According to GGA-PBEsol, Al7Ti3 (No. 12) has a bulk modulus of 113 GPa. At the GGA-PBEsol level, BaSr4Be2TiN6 (P4/nmm) shows a bulk modulus of 86 GPa. According to r²SCAN, TiTa3N4 (P-6m2) has a bulk modulus of 330 GPa. According to r²SCAN, AlLiS4Zn2 (No. 7) has a bulk modulus of 63 GPa. At the r²SCAN level, AlPt4Zn11 (No. 111) shows a bulk modulus of 151 GPa. According to r²SCAN+rVV10, Cl6In8S5Se (No. 157) has a bulk modulus of 24 GPa. According to r²SCAN, TaNbSnC (R-3m) has a bulk modulus of 172 GPa. At the r²SCAN level, Mo2NiPt3 (No. 47) shows a bulk modulus of 285 GPa. At the r²SCAN level, H2MgO4Pt (No. 15) shows a bulk modulus of 98 GPa. At the r²SCAN level, Cu2ZnSnS4 (I-4) shows a bulk modulus of 77 GPa. When it is measured, the bulk modulus is 74 GPa (ordered kesterite, 300 K, high-pressure powder XRD). According to r²SCAN+D4, GeH2Si4 (No. 164) has a bulk modulus of 35 GPa. According to r²SCAN, LuMg4Rh4Sc (No. 123) has a bulk modulus of 90 GPa. According to r²SCAN, Hf5Hg3N3 (No. 156) has a bulk modulus of 155 GPa. At the r²SCAN level, Li2Ir (P-3m1) shows a bulk modulus of 75 GPa. According to r²SCAN, AgCa3Si3 (No. 44) has a bulk modulus of 58 GPa. At the r²SCAN level, RhPdCu2ZnAl3 (R3m) shows a bulk modulus of 159 GPa. According to GGA-PBEsol, Al2Cu6Ga4Hf (No. 71) has a bulk modulus of 134 GPa. At the r²SCAN+rVV10 level, S3V2 (No. 11) shows a bulk modulus of 79 GPa. According to r²SCAN+U+rVV10, B-O5V2 (No. 15) has a bulk modulus of 143 GPa. Experiment gives O5V2 (Pmmn) a bulk modulus of 50 GPa. According to r²SCAN, LaO3Si (No. 14) has a bulk modulus of 35 GPa. At the r²SCAN level, Co11Ga (No. 123) shows a bulk modulus of 201 GPa. According to r²SCAN, Nb6Si5 (No. 72) has a bulk modulus of 197 GPa. At the LDA level, Ho3Er3Ta4B20 (P6/mmm) shows a bulk modulus of 242 GPa. At the r²SCAN level, O40SbTaTi12Zr6 (No. 3) shows a bulk modulus of 181 GPa.